Calculated properties

| crystal | space group | case | observed | functional | remark | result |
|---|---|---|---|---|---|---|
| ZnTe | F-43m | +2% biaxial strain in the (001) plane, other dimensions held | - | r2SCAN+D3(BJ) | - | strain energy 7.708 meV atom⁻¹; mean in-plane stress σ_∥ (positive = tensile) 2.074 GPa |
| CrBO3 | R-3c | - | - | DFT-r2SCAN | - | min. optical phonon freq. at Γ (imag. as negative) 272.5 cm-1 |
| ScRuLa2O6 | P4/mmm, No. 123 | - | - | vdW-DF-C09 | doubtful | largest atomic spin magnetic moment 0.000 Bohr magnetons |
| TiWZn6 | P4/mmm | +2% biaxial strain in the (001) plane | - | DFT (LDA) | - | ε_zz (z normal to the (001) plane) -2.007 % |
| LaKC2O6 | Cm, No. 8 | +3% biaxial strain in the (001) plane, other dimensions held | - | DFT-PBE | - | calculated smallest direct gap 4.010 eV |
| TiZr2HfO8 | I-42m, No. 121 | -2% biaxial strain in the (110) plane | - | DFT-PBEsol | - | strain energy 4.256 meV atom⁻¹; mean in-plane stress σ_∥ (positive = tensile) -3.582 GPa |
| Pb2Se2VO8Cl | P2_1, No. 4 | +1.5% shear strain between [010] and [100] | - | PET-OMat-S (machine-learned potential) | - | strain energy 0.305 meV atom⁻¹; shear stress τ 0.375 GPa |
| NbLaSr2O6 | Pmm2, No. 25 | -1.5% biaxial strain in the (001) plane | - | DFT-PBEsol | - | effective mass of electrons 0.55 m_0 |
| Ga3Al2Sb4As | R3m | - | - | DFT (LDA) | - | average volume per atom 26.9 Å³/atom |
| CoNaO2 | R3m, No. 160 | - | - | MACE-MPA-0 (machine-learned potential) | - | total-energy difference E − E_R-3m 23.17 meV atom⁻¹ |
| GeSi3O8 | Cmmm, No. 65 | +1.6% biaxial strain in the (001) plane | - | PET-OMAD-S+D3(BJ) (machine-learned potential) | - | average volume per atom 8.3 Å³/atom |
| In2S3 | R-3c, No. 167 | - | In2S3 (I41/amd): band gap 2.12 eV (powder, optical characterisation) | DFT-PBE | - | calculated energy gap 0.25 eV |
| Sn3GeO4 | Cm | +1% uniaxial strain along [001] | - | DFT-PBE | - | calculated energy gap 0.45 eV |
| Hg2Ti3Zr3 | R32, No. 155 | +1% biaxial strain in the (10-10) plane | - | DFT (LDA) | - | density of states within about 0.2 eV of the Fermi energy 0.732 states/eV per atom; strain energy 2.396 meV atom⁻¹; mean in-plane stress σ_∥ (positive = tensile) 2.167 GPa |
| InLiPt2 | P4/mmm, No. 123 | on the lattice of Pt2CuIn | - | DFT-PBEsol | - | product of resistivity and electron mean free path in the ab plane 10.96 10⁻¹⁶ Ω m²; c-axis resistivity–mean free path product 8.454 10⁻¹⁶ Ω m² |
| AuK2As | Cmcm, No. 63 | +2% biaxial strain in the (001) plane | - | DFT-PBEsol | - | min. optical phonon freq. at Γ (imag. as negative) 42.78 cm-1 |
| SnHfSi2O8 | P3, No. 143 | at 4 GPa | - | DFT-PBEsol | - | harmonic mean of the directional hole effective masses 2.674 m_0 |
| C14 Fe2Sc | - | spins ferromagnetic | - | WC | doubtful: it includes the strain energy of another functional's geometry | heat of formation -0.30 eV/atom |
| CdCsF3 | Pm-3m, No. 221 | on the lattice of CsMgF3 | - | DFT-r2SCAN | - | calculated smallest direct gap 6.773 eV |
| Ga2AlN3 | Cm, No. 8 | - | - | SevenNet-l3i5 (machine-learned potential) | - | average volume per atom 11.4 Å³/atom |
| BiSb3S6 | - | two-dimensional crystal | - | MACE-MPA-0 (machine-learned potential) | doubtful: it relaxed to a cell whose proportions differ from the given one's by over 8% | heat of formation -0.27 eV/atom |
| PNbS4 | P-6m2 | - | - | r2SCAN+rVV10 | - | density of states within about 0.2 eV of the Fermi energy 0.577 states/eV per atom |
| TiW2HfO8 | Pmmm, No. 47 | -0.8% biaxial strain in the (010) plane | - | DFT-r2SCAN | - | d_max from O to its first coordination shell 2.041 Å; ε_zz (z normal to the (010) plane) 0.340 % |
| Ru2VTa | P4/mmm, No. 123 | -1.5% biaxial strain in the (001) plane | - | DFT-r2SCAN | doubtful | strain energy 7.162 meV atom⁻¹ |